## monoclinic SnRb2F8 (space group C2/m, #12)
HSE06 results
calculated band gap Eg: 6.0 eV

## Tl2BaNbCl8 (space group P2/m)
r²SCAN+rVV10 results
calculated band gap Eg: 0.7 eV

## trigonal Ag2BaTe2 (space group P-3m1, #164)
HSE06 results
calculated band gap Eg: 1.8 eV

## tetragonal BaO2 (space group I4/mmm, #139)
GW (G0W0@r²SCAN) results
calculated band gap Eg: 4.7 eV

## Nowotny–Juza ZnLiN
GW (G0W0@r²SCAN) results
calculated band gap Eg: 2.0 eV
experiment: band gap = 1.98 eV (photoacoustic spectroscopy)

## triclinic C16H34N6O4S2 (space group P-1, #2)
HSE06 results
calculated band gap Eg: 4.2 eV

## alpha-MnSe (space group Fm-3m)
GW (G0W0@r²SCAN) results
calculated band gap Eg: 2.4 eV
experiment: band gap = 2.5 eV (NaCl type)

## tetragonal Mo2NbO6 (space group P42nm, #102)
HSE06 results
calculated band gap Eg: 1.0 eV

## MoFe2 Laves phase (space group P63/mmc)
r²SCAN results
calculated band gap Eg: 0.0 eV

## monoclinic Ca2CI (space group P2/m, #10)
HSE06 results
calculated band gap Eg: 0.0 eV

## orthorhombic GaMgCsF6 (space group Imma, #74)
HSE06 results
calculated band gap Eg: 8.2 eV

## rutile-type VF2
r²SCAN+U results
calculated band gap Eg: 2.6 eV